Calculated properties

| formula | space group | case | measured | theory | remark | result |
|---|---|---|---|---|---|---|
| Hf4VS6Se4 | P3m1, No. 156 | - | - | rVV10 | - | calculated band gap E_g 0.00 eV |
| CsKLi2ZrTe4 | P2, No. 3 | - | - | r2SCAN+SOC | - | calculated band gap E_g 1.99 eV |
| TiPtGa | P63/mmc | - | - | DFT-r2SCAN | - | unit cell dimension a 4.374 Å; c-axis lattice parameter 5.506 Å; ρ_calc 11.38 g cm⁻³; mean nearest-neighbour distance 2.601 Å |
| Ta3ZrTi2N6 | P4/mmm, No. 123 | - | - | DFT-HSE06 | - | calculated band gap E_g 0.00 eV |
| silver(I) bromide (AgBr) | P4_2/mnm, No. 136 | - | AgBr (Fm-3m): highest zone-centre phonon = 85 cm⁻¹ (25 K, far-infrared reflection) | DFT-PBEsol | without LO-TO splitting | ω_max(Γ) 154 cm^-1 |
| F | C2/m | at 1.5 GPa | - | optB86b-vdW | - | atomic volume 12.4 Å³ per atom |
| K5RbOTe2 | I4mm | - | - | DFT-HSE06 | - | calculated band gap E_g 2.11 eV |
| SrLaAsS | R3m, No. 160 | [11-20]–[0001] shear strain: +3.6% | - | DFT-r2SCAN | - | mean nearest-neighbour distance 3.001 Å; smallest first-neighbour distance of lanthanum 2.975 Å; first-shell La bond distance (max.) 3.110 Å |
| MgCN2 | R-3m | -1% biaxial strain in the (11-20) plane | - | SevenNet-0 (machine-learned potential) | - | strain-induced change in total energy 1.761 meV per atom; average in-plane stress (tensile positive) -2.543 GPa |
| Ga7P2As3Sb2 | R3m, No. 160 | - | - | HISS | - | calculated band gap E_g 0.72 eV |
| HfTiSb | P4/nmm, No. 129 | - | - | DFT-PBEsol | - | in-plane ρλ product 13.47 10⁻¹⁶ Ω m²; ρλ product along [001] 33.63 10⁻¹⁶ Ω m²; Voigt-Reuss-Hill Poisson ratio ν_VRH 0.374; polycrystalline P-wave velocity 4.273 km s⁻¹; shear sound speed (polycrystalline) 1.916 km s⁻¹; Debye temperature from elastic constants 238.8 K |
| Li2MgBr4 | Cmmm, No. 65 | [100]–[001] shear strain: +2.25% | - | DFT-HSE06 | - | min. optical phonon freq. at Γ (imag. as negative) 60.14 cm^-1 |
| Cu4P | I4/m | - | - | DFT (LDA) | - | calculated band gap E_g 0.00 eV |
| Pb3P4 | P-43m | - | - | DFT-PBEsol | - | B_0 21 GPa |
| Ta2NbHfN4 | Pmm2, No. 25 | - | - | DFT-r2SCAN | - | atomic volume 11.1 Å³ per atom |
| IrPdGe4 | P4/mmm | on the lattice of IrNiGe4 | - | MS0 | - | calculated band gap E_g 0.00 eV |
| CsKLi4AsP | Pmm2, No. 25 | - | - | DFT-HSE06 | - | min. optical phonon freq. at Γ (imag. as negative) 49.66 cm^-1 |
| BaBi2ZrO6 | R-3, No. 148 | - | - | MACE-MPA-0 (machine-learned potential) | without LO-TO splitting | ω_max(Γ) 594 cm^-1 |
| In5P3AsSb | Cm, No. 8 | +2.25% (001) biaxial strain | - | GFN1-xTB (tight binding) | - | atomic volume 28.6 Å³ per atom |
| bismuth tetroxide (BiO2) | C2/c, No. 15 | +2% [001] uniaxial strain | unstrained BiO2 (C2/c): volume = 13.98 Å³/atom (diffraction) | DFT-HSE06 | - | atomic volume 15.0 Å³ per atom |
| Y3Sc2Ga2N7 | R-3m, No. 166 | - | - | PET-MAD-S 1.6 (machine-learned potential) | - | C44 87.10 GPa; Voigt-Reuss-Hill Poisson ratio ν_VRH 0.302; polycrystalline P-wave velocity 7.032 km s⁻¹; shear sound speed (polycrystalline) 3.748 km s⁻¹; Debye temperature from elastic constants 542.4 K |
| VNbAs2P2 | Cm, No. 8 | - | - | PET-OMAD-S (machine-learned potential) | - | arithmetic mean of the Voigt and Reuss shear moduli 93.90 GPa; modulus of elasticity (Hill average) 229.0 GPa; Voigt-Reuss-Hill Poisson ratio ν_VRH 0.219; polycrystalline P-wave velocity 6.440 km s⁻¹; shear sound speed (polycrystalline) 3.861 km s⁻¹; Debye temperature from elastic constants 508.7 K |
| RhCu2Al | F-43m, No. 216 | - | - | DFT-r2SCAN | - | formation enthalpy -0.40 eV atom⁻¹ |
| Hf2ZrSSe5 | Cm, No. 8 | +2% (001) biaxial strain | - | r2SCAN+D3(BJ) | - | calculated smallest direct gap 1.505 eV |